Calculated properties

* Ba$_{2}$SrTi$_{3}$O$_{9}$ in Amm2, No. 38: MACE-MPA-0 (machine-learned potential) formation energy -3.25 eV/atom
* CsPbIBr$_{2}$ in Cmc2$_{1}$, No. 36: HSE06 formation energy -1.37 eV/atom
* SnSe in P63mc: RPA@r2SCAN (remark: doubtful: it includes the strain energy of another functional's geometry) formation energy -0.23 eV/atom [experiment: SnSe (Pnma): formation enthalpy = -91 kJ/mol, or -0.47 eV/atom (298 K, thermochemical tables)]
* Y$_{4}$GaScN$_{6}$ in C2/m, No. 12: mBEEF (remark: doubtful: it includes the strain energy of another functional's geometry) formation energy -1.54 eV/atom